[PBE0] layered LiVO2 (remark: in its own antiferromagnetic order): magnetization M = 0.00 μB per atom
[BEEF-vdW] Sr in Fm-3m: magnetization M = 0.00 μB per atom
[HSE06+D3] GdPt in Pnma: magnetization M = 3.58 μB per atom; vs experiment: saturation moment per atom = 3.35 μB (polycrystal, 4.2 K, spontaneous magnetization)
[HSEsol] perovskite TbMnO3 (remark: in its own antiferromagnetic order; 4f moments left out): magnetization M = 0.00 μB per atom
[B3LYP] La4FeSb2Se10 in Pbcm (remark: in its own antiferromagnetic order): magnetization M = 0.00 μB per atom
[PBE0] FeBr2 in P-3m1 (remark: in its own antiferromagnetic order): magnetization M = 0.00 μB per atom; vs experiment: saturation moment per atom = 1.416 μB (in a saturating field, 4.2 K, magnetization above the metamagnetic transition at 3.15 T)
[HSE] Ba4Ru3O10 in Cmce (remark: in its own antiferromagnetic order): magnetization M = 0.00 μB per atom
[revTPSS] tetragonal TiBe12: magnetization M = 0.00 μB per atom
[rev-vdW-DF2] Y5Pb3 in P6_3/mcm: magnetization M = 0.00 μB per atom
[revPBE] C15 TaV2 in Fd-3m: magnetization M = 0.00 μB per atom
[LAK] beta-tungsten oxide (W10O29): magnetization M = 0.00 μB per atom
[HSEsol] Pt: magnetization M = 0.53 μB per atom